Simulation summary

When Cs2O (R-3m) is measured, the electron affinity is 0.6 eV. When a (11-20) slab of Cs2O (#166) (film thickness 8.5 Å) is calculated with HSE06@PBE, the electron affinity is 1.26 eV.
When SnSi (F-43m) is calculated with PBE, the shear modulus (Hill average) is 37.38 GPa, the Young's modulus (Hill average) is 91.57 GPa, the energy of mixing from Si and Sn in the Fd-3m structure is 150.5 meV/atom, the Poisson's ratio (Hill average) is 0.225, the longitudinal speed of sound in a polycrystal is 4.913 km/s and the transverse speed of sound in a polycrystal is 2.928 km/s.
We ran PBEsol on TiTa3O8 (P2/m) and found that its volume is 11.4 Å³ per atom.
When a (11-20) film of CaAl2Si2 (about 8 Å thick, with Y for the outermost Ca) is calculated with PBEsol, the density of states within about 0.2 eV of the Fermi level is 0.448 states/eV per atom.
When a (11-20) slab of TiCrC2 (#166) (film thickness 7.3 Å) is calculated with RPBE (remark: doubtful: it includes the strain energy of another functional's geometry), the surface energy is 2.59 J/m².
Experiment gives BN (hexagonal (h-BN), P63/mmc) a smallest direct gap of 6.45 eV (film, doped, 300 K, photocurrent excitation spectroscopy). We ran non-SCC DFTB+LJ (tight binding) on a 2D slab of BN (#187) (4-layer-thick film) and found that its computed smallest direct gap is 3.937 eV.
We ran LDA on the (100) surface of MnVO4 (Cmmm) (9.4 Å film) and found that its density of states within about 0.2 eV of the Fermi level is 0.486 states/eV per atom, its spin polarisation near the Fermi level is -6.79 % and its largest spin moment on one atom is 2.541 μB.
We ran PBE on WAlN2 (P3m1) and found that its formation energy is -0.56 eV per atom.
We ran r2SCAN on a neutral Au vacancy in PtAu (P4/mmm) (32-atom cell) (remark: doubtful) and found that its density of states within about 0.4 eV of the Fermi level is 0.787 states/eV per atom.
We ran PBEsol on Ag10P2S8I3Cl (#8) and found that its volume is 22.2 Å³ per atom.
When a 2D slab of VBr3 (#148) (2-layer-thick film) is calculated with HSE06, the ionization energy is 7.28 eV.
When a (11-20) slab of BaPtSb (#187) (film thickness 9.2 Å) is calculated with PBE, the surface energy is 0.67 J/m².
When SnSe (orthorhombic (GeS-type, Pnma)) is measured, the ionisation energy is 4.92 eV ((100) face, XPS secondary cut-off). When a 2D slab of orthorhombic SnSe (#62) (3-layer-thick film) is calculated with rev-vdW-DF2, the ionization energy is 4.55 eV.
We ran PET-OMat-S+D3(BJ) (machine-learned potential) on Zn10S6TeSe3 (#1) and found that its formation energy is -0.74 eV per atom.
When HfZrTiGeO8 (I-4) is calculated with MACE-MPA-0+D3(BJ) (machine-learned potential), the elastic constant C11 is 366.0 GPa, the elastic constant C12 is 163.1 GPa, the elastic constant C13 is 122.2 GPa, the elastic constant C33 is 301.1 GPa, the elastic constant C44 is 38.63 GPa and the highest zone-centre vibration of the computed cell is 745.2 cm⁻¹.
We ran PBEsol on a (110) slab of half-Heusler HfNiSi (film thickness 8.1 Å) and found that its surface energy is 2.56 J/m².
We ran MACE-MPA-0 (machine-learned potential) on the neutral O vacancy (V_{O}) (next to 3 Mg and 1 Zn) in MgZnO2 (#160) (28-atom supercell, elemental reference states) and found that its formation energy is 5.89 eV.
When GaAs (F-43m) is measured, the surface energy is 0.76 J/m² (single crystal, (110) face, double cantilever beam). When a (10-10) slab of wurtzite GaAs (film thickness 3.5 Å) is calculated with PET-OMAD-S (machine-learned potential), the surface energy is 0.51 J/m².
We ran r2SCAN on a (110) slab of CsCl-type PdCu (film thickness 6.4 Å) (remark: doubtful) and found that its density of states within about 0.2 eV of the Fermi level is 0.714 states/eV per atom.
We ran PBE+D3(BJ) on a (001) slab of Na2CdSnS4 (#121) (film thickness 13.1 Å) and found that its electron affinity is 5.44 eV.
We ran LDA on Te at the Sb position (Te_{Sb}) in CdSb-type ZnSb (on 1 of 16 sublattice sites) (remark: doubtful: it includes the strain energy of another functional's geometry) and found that its substitution energy is 0.22 eV.
In the lab, Rb2SnCl6 (Fm-3m) shows a = 10.137 Å (cubic, 293 K, X-ray diffraction). We ran PBE on vacancy-ordered double perovskite Rb2SnCl6 and found that its lattice constant a is 10.45 Å, its density is 2.928 g/cm³, its mean distance to the nearest neighbour is 2.745 Å and its mean distance from Cl to its nearest neighbour is 2.473 Å.
We ran SevenNet-l3i5 (machine-learned potential) on TiNbO4 (#119) and found that its volume is 12.7 Å³ per atom.
When CdHfCl6 (#146) is calculated with PBE+D3(BJ), the computed band gap is 3.65 eV.